Calculated properties

rock-salt BaTe; PBE+D3(BJ); volume: 42.2 Å³/atom; vs experiment: volume = 42.62 Å³/atom (diffraction)
anduoite (RuAs2); PBEsol; hole mass (harmonic mean over directions): 0.280 m_e; shear modulus (Hill average): 114.8 GPa; Young's modulus (Hill average): 281.0 GPa; Poisson's ratio (Hill average): 0.224; longitudinal speed of sound in a polycrystal: 6.207 km/s
shandite-type Ni3Sn2S2 (space group R-3m), +1.5% biaxial strain in the (0001) plane, other dimensions held; PET-OMat-S (machine-learned potential); energy relative to the unstrained cell: 3.248 meV/atom; mean in-plane stress, positive in tension: 1.997 GPa
rock-salt TiC (space group Fm-3m, cubic); r2SCAN; density of states within about 0.2 eV of the Fermi level: 0.129 states/eV per atom; Drude plasma energy (mean over directions): 3.822 eV; resistivity times mean free path, ρλ (mean over directions): 23.38 10⁻¹⁶ Ω m²
ordered Ga0.5Al0.5P (space group P-4m2, tetragonal), (001)-plane biaxial strain: +2%; PBEsol; lattice constant a: 3.934 Å; lattice constant c: 5.339 Å; density: 3.188 g/cm³; mean distance to the nearest neighbour: 2.376 Å; shortest distance from Ga to its first shell of neighbours: 2.379 Å; longest distance from Ga to its first shell of neighbours: 2.379 Å
B2PSb (space group R3m, rhombohedral), (0001)-plane biaxial strain: +3%; MACE-MPA-0+D3(BJ) (machine-learned potential); volume: 15.3 Å³/atom
B1 BaS, (001)-plane biaxial strain: -0.5%; PW91; hole mass (harmonic mean over directions): 0.593 m_e
LaKTe2 (space group R-3m, rhombohedral); LDA; calculated smallest direct gap: 1.937 eV
cubic BAs (space group F-43m), at 10 GPa; GLLB-SC; calculated smallest direct gap: 3.910 eV; vs experiment: BAs (F-43m) at ambient pressure: smallest direct gap = 4.12 eV (298 K, ellipsometry)
Al2W3ZrC2 (space group P3m1, trigonal); PET-OMat-S (machine-learned potential); energy of formation: -0.21 eV/atom
Cr3Si-type AlMo3; LDA; energy of formation: -0.25 eV/atom
ordered Hf0.25Zr0.75C (space group Pm-3m, cubic); r2SCAN; calculated band gap: 0.00 eV
K2Li2TeS (space group Imma); PBEsol; energy of formation: -1.14 eV/atom
Zr2Ni (space group I4/mcm), at 6 GPa; PET-OMAD-S (machine-learned potential); volume: 16.8 Å³/atom; vs experiment: Zr2Ni (I4/mcm) at ambient pressure: volume = 18.47 Å³/atom (diffraction)
ordered Mg0.5Zn0.5O (space group R3m, rhombohedral), (0001)-plane biaxial strain: +1.5%; PBEsol; transverse speed of sound in a polycrystal: 3.224 km/s; elastic Debye temperature: 470.2 K
PtLi (space group P-6m2, hexagonal); PBEsol; lattice constant a: 2.723 Å; lattice constant c: 4.194 Å; density: 12.46 g/cm³; mean distance to the nearest neighbour: 2.621 Å; vs experiment: a = 2.728, c = 4.226 Å (diffraction)